First-principles data

Formula	Symmetry	Case	Functional	Computed direct band gap [eV]	lab value
Sb2Se2Te	R-3m	-	HSE	0.401	-
8H-silicon carbide	-	uniaxial strain ε = -0.5% along [1-100]	HSE06@PBE	3.878	unstrained SiC (3C, F-43m): smallest direct gap = 6.0 eV (298 K)
Ge3Si3N8	R-3m	+2.4% uniaxial strain along [0001], other dimensions held	HSE06@PBE	3.696	-
boron nitride	P-6m2	-	GW (G0W0@PBEsol)	6.109	BN (hexagonal layered, P63/mmc): smallest direct gap = 6.36 eV (film, 300 K, photocurrent excitation spectroscopy)
BiSbSTe2	-	2D slab, in-plane strain: -1%, biaxial	LDA	1.081	-
MgZnSn2O6	R3	biaxial ε_∥ = -0.75%, (0001) plane	GGA-PBE	2.230	-
2H-Si0.5Ge0.5	-	-	GFN1-xTB (tight binding)	1.044	-
CsGeCl3	R3m	-	GW (G0W0@PBE)	2.506	-